crystal & symmetry & system & theory & remark & cell volume per atom [Å³/atom] & experiment \\
\hline
CuAgZnSiSTe$_3$ & P1, triclinic & (001) plane strained biaxially by -0.8% & r²SCAN & - & 26 & - \\
rutile SnO$_2$ & P4$_2$/mnm, tetragonal & - & DFT-LDA & - & 12 & volume 11.92 Å³/atom (diffraction) \\
gamma-Nb4N3 & I4/mmm & - & r2SCAN+D3(BJ)-ATM+SOC & - & 12 & - \\
LaCoSi$_2$ & Cmcm, orthorhombic & - & HSE & doubtful & 19 & - \\
MgZrIrIn & F$\bar{4}$3m, cubic & uniaxially strained by -1.5% along [110] & DFT-LDA & - & 17 & - \\
ordered Zr$_2$Ge$_{0.5}$Si$_{0.5}$ & I422, tetragonal & (100) plane strained biaxially by -3% & MS-B86bl & - & 19 & - \\
body-centered cubic Li & - & uniaxially strained by +2.4% along [001] & r²SCAN & - & 21 & unstrained Li (Im-3m): volume 21.61 Å³/atom (293 K, diffraction) \\
WAuNi2 & I-4m2 & - & r²SCAN & - & 13 & - \\
HfZrCoNi & Amm2, orthorhombic & - & r²SCAN & - & 16 & - \\
LiAlI4 & I-4 & - & WC & - & 40 & - \\
GeTe$_2$ & P$\bar{3}$m1, trigonal & - & vdW-DF3-opt2 & - & 28 & - \\
Nb2Ta2GeSi & P4mm & - & GGA-PBEsol & - & 17 & - \\
ZrWSn2Se4S4 & P-1 & - & r²SCAN & - & 25 & - \\
CaRhAs & P$\bar{6}$m2, hexagonal & - & rMS-RPBEl & - & 22 & - \\
In$_2$GaAsBi$_2$ & Imm2, orthorhombic & - & GGA-PBEsol & - & 32 & - \\
ordered In$_{0.5}$Al$_{0.5}$P & P$\bar{4}$m2, tetragonal & (001) plane strained biaxially by +2% & GFN1-xTB (tight binding) & - & 24 & - \\
NbAl2 & P6/mmm & - & SCAN & - & 16 & - \\
Cr$_6$N & P$\bar{3}$1m, trigonal & - & GGA-PBEsol & - & 11 & - \\
AgAl$_4$Si & P4/mmm, tetragonal & - & r²SCAN & - & 18 & - \\
CsCl-type VRu & - & - & vdW-DF-cx & - & 13 & volume 13.37 Å³/atom (diffraction) \\
VMoIrRh & Pmmm, orthorhombic & - & HSE & - & 14 & - \\
ZrAuIn$_2$ & P4/mmm, tetragonal & - & TM & - & 20 & - \\
thortveitite (Sc$_2$Si$_2$O$_7$) & - & (100) plane strained biaxially by -3% & rigid-ion Morse (force field) & - & 11 & unstrained Sc2Si2O7 (C2/m): volume 11.47 Å³/atom (diffraction) \\
SrCaRh4Sn4 & Cmmm & +3% uniaxial strain along [001] & HSE & - & 22 & - \\